compound  space group  case  theory  remark  result  lab value
Cs4InVP4  I222, #23  -  PBE  -  distance from phosphorus to the furthest atom in its first coordination sphere 2.591 angstrom  -
Au2TiMoO6  P4/mmm, #123  -  PBE  -  incompressibility 180 GPa  -
TaNb2P3  Cm, #8  -  PBEsol  -  formation energy from the elements -1.07 eV/atom  -
K3BaSe2Cl  P4/mmm, #123  -  SCAN  doubtful: it includes the strain energy of another functional's geometry  formation energy from the elements -1.74 eV/atom  -
La2ZnZrO6  R-3, #148  -  PBEsol  -  theoretical density 6.725 g/cc; mean nearest-neighbour (NN) spacing 2.131 angstrom; a 5.761 angstrom; c-axis lattice parameter 13.67 angstrom; Zr-site bond length averaged over the 6 nearest neighbours 2.076 angstrom  -
carborundum  P3m1, #156  +2.4% biaxial strain in the (10-10) plane  PBEsol  -  static relative permittivity 10.8  unstrained SiC (hexagonal, P63mc): static permittivity 10 (300 K)
GePbCSn  P-4m2, #115  -1.6% biaxial strain in the (001) plane  PBE  -  a 3.960 angstrom; c-axis lattice parameter 12.20 angstrom; theoretical density 7.128 g/cc; mean nearest-neighbour (NN) spacing 2.434 angstrom; minimum distance from Sn to its nearest neighbors 2.288 angstrom; distance from tin to the furthest atom in its first coordination sphere 2.615 angstrom  -
Ge2Sc2Te5  P-3m1, #164  +2% uniaxial strain along [1-100]  HSEsol  -  computed band gap 1.04 eV  -
Pd5RuGe3  Amm2, #38  -  PBEsol  -  density of electronic states g(E) within roughly 0.2 eV on either side of the Fermi level 0.524 states/eV per atom  -
Pt  Fm-3m  at 4 GPa  LAK  -  average volume per atom 15.8 Å³ per atom  Pt (Fm-3m) at ambient pressure: volume 15.09 Å³/atom (diffraction)
LiCu  R-3m, #166  on the lattice of LiAu  PBE  -  density of electronic states g(E) within roughly 0.2 eV on either side of the Fermi level 0.359 states/eV per atom; average vF 8.935 10⁵ m/s  -
BaAuInAs2  P3m1  -3% uniaxial strain along [0001]  PBEsol  without LO-TO splitting  ω_max(Γ) 205 1/cm  -
sodium bismuth disulfide  I41/amd, #141  -1% biaxial strain in the (001) plane  PET-MAD-S 1.6 (machine-learned potential)  -  average volume per atom 23.0 Å³ per atom  -
ZrWTe4  Pc, #7  -  PW91  doubtful: it includes the strain energy of another functional's geometry  formation energy from the elements -0.17 eV/atom  -
TiCrP  P-62m, #189  at 20 GPa  LDA  -  density of electronic states g(E) within roughly 0.2 eV on either side of the Fermi level 0.480 states/eV per atom  -
TiNb2S4Se2  P-3m1, #164  -  PBE+D3(BJ)  -  density of electronic states g(E) within roughly 0.2 eV on either side of the Fermi level 0.490 states/eV per atom  -